r2SCAN run on Nb4NiGa [P4/mcc], (211) surface finished: ΔE_H* (r2SCAN) = -1.094 eV
r2SCAN run on CeCu4Al(131) surface [Cmmm, no. 65] finished: E_surf = 1.40 J m-2
r²SCAN, quasi-harmonic to first order run on t-ZrO2 finished: mean linear thermal expansion coefficient at 300 K from r2SCAN = 10.6 ppm/K, r²SCAN mean coefficient of linear thermal expansion (CLTE) between 300 and 1000 K = 11.9 ppm/K, average Grüneisen parameter at 300 K (r2SCAN) = 2.02, (∂P/∂T)_V at 300 K (r2SCAN) = 5.58 MPa/K [measured: linear thermal expansion coefficient 10 10⁻⁶/K (tetragonal (Y-TZP), ceramic, yttria-stabilised)]
r2SCAN run on LaAu3Sn2 [Immm, no. 71] finished: modulus of elasticity in shear = 23 GPa, E = 62 GPa
PBEsol run on TaRu3 [Pm-3m, no. 221] finished: bulk modulus B0 = 306 GPa
HSE06 run on Sr4RuO6 [R-3c, no. 167] finished: computed VBM–CBM gap = 1.94 eV
r2SCAN run on Y3MgN2 [P63/mmc, no. 194] finished: magnetic moment per atom = 0.00 Bohr magnetons per atom
r2SCAN run on MnRu16Si15 [Fm-3m, no. 225] finished: density = 8.75 g/cm³, energy above the lowest-energy combination of other phases = 7 meV/atom, energy of cohesion = 6.08 eV per atom, DOS at EF = 0.17 per eV per atom
r2SCAN run on Hf18BC12O5 [Cm, no. 8], spin polarisation off finished: atomic volume = 12.4 Å3/atom
r2SCAN run on Mg3TeSe2 [Cc], neutral Mg vacancy finished: total magnetic moment change ΔM upon vacancy formation = 0.00 μB
HSE06 run on Cs2SiB4O9 [C2, no. 5] finished: computed minimum direct energy gap = 6.45 eV, computed E_gap with SO coupling = 6.45 eV
r2SCAN run on Bi4Te5S [R-3m] finished: electronic dielectric permittivity εel (r2SCAN meta-GGA) = 20.97
r2SCAN run on Cu3(PO4)2 [P-1, no. 2] finished: maximum atomic magnetic moment μ_max = 0.70 μB, μ0M = 0.00 T, energy of the lowest non-ferromagnetic order relative to the ferromagnetic state = -16 meV per magnetic atom [measured: ordered moment 0.68 μB (for Cu)]
r2SCAN run on Pd5Bi2 [C2/m] finished: density = 12.48 g/cm³, energy above the lowest-energy combination of other phases = -8 meV/atom, energy of cohesion = 3.84 eV per atom, DOS at EF = 0.40 per eV per atom
r2SCAN run on LaMn7O12 [Im-3] finished: formation enthalpy = -2.32 eV per atom
r2SCAN run on LiMgIn [P3m1, no. 156] finished: formation enthalpy = -0.22 eV per atom
HSE06 with independent particles, at 589 nm run on orthorhombic CsSrCl3 [Pnma, no. 62], wavelength: 589 finished: n at 589 nm (HSE06, for ħω < direct Eg) = 1.62, HSE06 birefringence at 589 nm (if below the direct band gap) = 0.002
r²SCAN+rVV10 run on KPbP [P63mc, no. 186] finished: density = 5.01 g/cm³, energy above the lowest-energy combination of other phases = 6 meV/atom, energy of cohesion = 2.92 eV per atom
PBEsol run on LuFe6Sn6 [P6/mmm, no. 191] finished: magnetic moment per atom = 0.00 Bohr magnetons per atom
r2SCAN run on LaRh3Sb2 [C2/m, no. 12] finished: atomic volume = 20.1 Å3/atom
r²SCAN+rVV10 run on LaGaSi [I41md, no. 109] finished: modulus of elasticity in shear = 56 GPa, E = 137 GPa
r²SCAN with independent particles and HSE06's gap, at long wavelengths run on MgBeSe2 [I-42d], gap: HSE06, wavelength: 589, thickness: 500 finished: index of refraction n(λ → ∞) at the independent-particle level = 2.23, long-wavelength birefringence in the independent-particle approximation = 0.009
r2SCAN run on La2Ni [Pnma], (210) surface, no spin finished: work function = 2.88 eV
r²SCAN+D4 run on Ga2Se3 [R-3m, no. 166] finished: formation enthalpy = -0.53 eV per atom [measured: Ga2Se3 (phase not stated): formation enthalpy -406 kJ/mol (298 K, emf cell)]
HSE06 run on Zn4SeS3 [I-42m, no. 121] finished: computed minimum direct energy gap = 3.00 eV, computed E_gap with SO coupling = 2.94 eV, density = 4.38 g/cm³, energy above the lowest-energy combination of other phases = 6 meV/atom
r²SCAN+rVV10 run on CsGaP [C2/m], (20-1) surface finished: E_surf = 0.26 J m-2
r2SCAN run on Li3Rh2Zn4 [P-3m1, no. 164] finished: magnetic moment per atom = 0.00 Bohr magnetons per atom
HSE06 run on RbLiSe [P4/nmm, no. 129] finished: computed minimum direct energy gap = 3.35 eV
r2SCAN run on Ge5Te6 [C2/m], neutral Te vacancy, Te-rich finished: formation energy = 0.55 eV
r²SCAN+rVV10 run on CuAl2AsSe2(100) surface [I-4m2, no. 119] finished: E_vac − E_VBM (semilocal DFT) = 5.11 eV, semilocal EA = 3.89 eV
r²SCAN+rVV10 run on Sr2Ga(001) surface [Pnma, no. 62] finished: work function = 2.82 eV
r2SCAN run on Mn6Rh5Ga [Cmmm, no. 65] finished: maximum atomic magnetic moment μ_max = 3.77 μB, μ0M = 0.00 T, unsigned degree of spin polarisation at EF = 0.00 %, energy of the lowest non-ferromagnetic order relative to the ferromagnetic state = -127 meV per magnetic atom